Compound & Symmetry & System & expt. & Theory & Result \\
\hline
Au2Ag7 & P-31m & - & - & HSEsol & electronic DOS in a window of about ±0.4 eV centered on the Fermi energy 0.210 states/eV per atom \\
La3Pt2NiIn3 & P-62m & (10-10) surface, 6.6 Å film & - & PET-OMat-S (machine-learned potential) & surface formation energy 0.94 J m-2 \\
InPS2Se2 & C2 & (100) surface, 14.7 Å film & - & HSE12s & calculated band-gap energy 2.51 eV \\
Mg2Cd3Te5 & Cm & - & Cd0.6Mg0.4Te (alloy, F-43m): band gap 2.35 eV (film, 5 K) & vdW-DF3-opt2 & calculated widest gap in the density of states around EF 1.159 eV; calculated energy gap between occupied and unoccupied states 1.159 eV \\